Computed values

formula, space group, method, result, experiment
ZrTiF6, Fm-3m, hybrid DFT (HSE06), computed bandgap 1.56 eV, -
CuMnThSi₂, P4₂/mmc, DFT (r2SCAN), largest atomic magnetic moment 3.27 μ_B; net magnetization 0.45 T; absolute value of the spin polarization at EF 37 %; ferromagnetic stabilization energy relative to the lowest competing magnetic order 55 meV per magnetic atom, -
In₂TiSc, P4/mmm, DFT (r2SCAN), average volume per atom 20.7 Å^3/atom, -
CuBaSeF, Cmme, hybrid DFT (HSE06), heat of formation -2.19 eV atom⁻¹, -
NaLiBa2F6, R-3, DFT (r2SCAN), density 5.02 g/cm³; ΔE vs. competing phases 40 meV per atom; cohesive energy per atom 4.90 eV atom⁻¹, -
BeNaBP₂, I4̄m2, DFT (r2SCAN), density 2.32 g/cm³; ΔE vs. competing phases 353 meV per atom; cohesive energy per atom 3.76 eV atom⁻¹, -
AgCuKAs₄, F222, DFT (r2SCAN), net spin moment 0.00 Bohr magnetons per atom, -
FeCsI₄, Pnma, r²SCAN+U+rVV10, average volume per atom 45.6 Å^3/atom, FeCsI4 (P21/c): volume 43.56 Å³/atom (diffraction)
HPOF₂, Pnma, r²SCAN+rVV10, net spin moment 0.00 Bohr magnetons per atom, -
YCrBr, P-3m1, r²SCAN+rVV10, average volume per atom 26.2 Å^3/atom, -
LaGe₂, P3̄m1, DFT (PBEsol), heat of formation -0.70 eV atom⁻¹, -
NbBS, P6₃/mmc, r²SCAN+rVV10, net spin moment 0.00 Bohr magnetons per atom, -